Compound & Space group & Case & Method & Remark & Result & experimental value \\
\hline
HgK₂F₂ & I4/mmm & - & an independent-particle absorption spectrum (r2SCAN+rVV10, shifted to HSE06's gap) & - & high-frequency dielectric constant ε_∞ in the independent-particle approximation 3.51; Δn(ω→0) in the IPA 0.269; index of refraction n(λ → ∞) at the independent-particle level 1.87; variation of the optical absorption onset with polarisation 1.59 eV; calculated optical absorption edge minus bandgap 1.79 eV & - \\
Mg2MnAs2 & P-3m1 & - & r2SCAN+rVV10 & - & density 4.10 g/cm³; formation energy ΔE_cp relative to the most competing phases 100 meV/atom; E_coh per atom 3.20 eV/atom & - \\
Zn₂Tm & Imma & - & r²SCAN & - & shear elastic modulus 51 GPa; tensile modulus 126 GPa & - \\
uranium trioxide (UO₃) & Pm3̄m & - & r2SCAN+rVV10 & - & minimum optical phonon frequency at q = 0 192 cm^-1; highest zone-centre vibrational frequency including the LO shift 808 cm^-1; average polar-mode frequency ⟨ω⟩ 342 cm^-1 & - \\
RuTh₃ & C2/m & - & r²SCAN & - & hyperbolic bandwidth 0.00 eV; chroma √(a*² + b*²) 3; perceptual lightness L* 86; color coordinate a* 1; b* value 3; smallest eigenvalue of the plasma frequency tensor 3.18 eV & - \\
NbSr₂N₃ & Cmc2₁ & gap: HSE06, wavelength: 589, thickness: 500 & an independent-particle absorption spectrum (PBE, shifted to HSE06's gap) & - & calculated optical absorption edge minus bandgap 0.30 eV; variation of the optical absorption onset with polarisation 0.14 eV; optical absorption coefficient α at 589 nm 0.00 per μm; theoretical maximum solar cell efficiency for a film 500 nm thick 0.7 %; Abbe number 14.6 & - \\
BeOHF & Pmn2₁ & - & HSE06 & - & calculated bandgap energy 7.9 eV & - \\
PON & Pna21 & - & HSE06 & - & formation energy per atom -1.2 eV/atom & PON (alloy, I-42d): formation enthalpy = -371.7 kJ/mol, or -1.284 eV/atom (298 K, high-temperature solution calorimetry in sodium molybdate melt) \\
Y₃Se₂I₂ & R3̄m & - & r2SCAN+rVV10 & - & density 5.56 g/cm³; formation energy ΔE_cp relative to the most competing phases 26 meV/atom; E_coh per atom 4.86 eV/atom; density of states at the Fermi level 0.58 per eV per atom & - \\
antimony oxybromide (SbOBr) & Pnma & - & r2SCAN+D3 & - & Raman shift of the strongest line above 50 cm⁻¹ 175 cm^-1; Raman scattering efficiency of the strongest peak above 50 cm⁻¹ 19780.4 10⁻⁹ per cm and steradian; total Raman scattering efficiency above 50 cm⁻¹ (excluding LO modes) 24708.0 10⁻⁹ per cm and steradian; area fraction of the most intense Raman band among all bands above 50 cm⁻¹ (excluding longitudinal modes) 80 %; maximum phonon frequency ω_max at the Gamma point (no NAC) 638 cm^-1 & - \\
cotunnite-type zirconia & Pnma & - & PBE0 & - & volume per atom 10 A^3/atom & ZrO2 (P21/c): volume = 11.74 Å³/atom (diffraction) \\
Mo₂LiS₄ & I4₁22 & - & r²SCAN & the magnetic order is undecided & net spin moment 0.0 Bohr magnetons per atom & - \\
Zn2GeMo2O8 & P63cm & - & r²SCAN & - & formation energy per atom -1.9 eV/atom & - \\
TlY₂ & P6₃/mmc & - & r2SCAN+rVV10 & - & formation energy per atom -0.4 eV/atom & - \\
KAlGe & P-6m2 & - & r²SCAN & - & net spin moment 0.0 Bohr magnetons per atom & - \\
SnLi₂GeS₄ & I4̄2m & - & r2SCAN+rVV10 & - & volume per atom 20 A^3/atom & - \\